B2NbO6Rb in No. 166 | r2SCAN | V/N 13.2 A^3/atom [measured: B2NbO6Rb (Pc): volume = 13.71 Å³/atom (diffraction)]
cubic antiperovskite CuMn3N | PBE | V/N 11.3 A^3/atom
BGdOs4Ti2 in No. 10 | r2SCAN | V/N 14.8 A^3/atom
CoSiW in No. 63 | r2SCAN | V/N 12.0 A^3/atom
BiTa in No. 129 | PBE | V/N 26.0 A^3/atom
O8P4 in No. 15 | r2SCAN+D4 | V/N 13.4 A^3/atom
Tl2HfI6 in Fm-3m | PBE | V/N 43.1 A^3/atom
NaSbSr2 in No. 225 | r2SCAN+rVV10 | V/N 33.9 A^3/atom
F6LuSc in No. 225 | r2SCAN | V/N 17.8 A^3/atom
C6Cl15N3 in No. 160 | r2SCAN+D4 | V/N 25.9 A^3/atom
C2HfW in No. 194 | PBE | V/N 11.3 A^3/atom
KTaB2O6 in Pmn21 | HSE06 | V/N 13.7 A^3/atom
Zn3FeTeSe3 in Pmm2 | r2SCAN | V/N 24.1 A^3/atom
Te2TlTm in No. 166 | PBE | V/N 34.5 A^3/atom
CuF6GaTl2 in No. 139, ISPIN = 1 | r2SCAN+U | V/N 15.2 A^3/atom
Ba2O8PbV2 in No. 166 | r2SCAN | V/N 15.5 A^3/atom
Th2(CN2)N2 in P-3m1 | r2SCAN+rVV10 | V/N 16.2 A^3/atom
CsF6Rb2 in No. 164 | PBE0 | V/N 25.8 A^3/atom
Cs2S in Pnma | PBE | V/N 42.3 A^3/atom [measured: volume = 39.93 Å³/atom (diffraction)]
Cu3MnO6 in No. 164 | r2SCAN+U | V/N 11.6 A^3/atom
AlCrLi2O4 in No. 7 | r2SCAN+U | V/N 8.5 A^3/atom
Co8Ta in No. 139 | r2SCAN | V/N 11.4 A^3/atom
Mn2P2Zn in No. 115 | r2SCAN | V/N 18.0 A^3/atom
BiBr3Cs4 in No. 12 | HSE06+D3 | V/N 39.9 A^3/atom